Calculated properties

crystal	space group	functional	remark	result	experimental value
BeI$_2$	#142	DFT-HSE06	it relaxed far from the starting structure	V/N 37.7 A^3/atom	volume 33.01 Å³/atom (diffraction)
rock salt ClK	#225	r2SCAN-L	-	zone-centre transverse optical phonon frequency 149 cm^-1	zone-centre TO phonon 138 cm⁻¹ (Raman scattering)
Ag$_2$RbS$_4$Sb	#154	DFT-r2SCAN	-	V/N 26.9 A^3/atom	volume 26.49 Å³/atom (diffraction)
alpha-Hg$_3$K$_2$S$_8$Sn$_2$	-	B3LYP	-	lattice parameter a 20.242 Å; b lattice parameter 10.064 Å; cell length c 9.263 Å	a = 19.563, b = 9.853, c = 8.467 Å (single crystal, single-crystal X-ray diffraction, on the paper's own axes)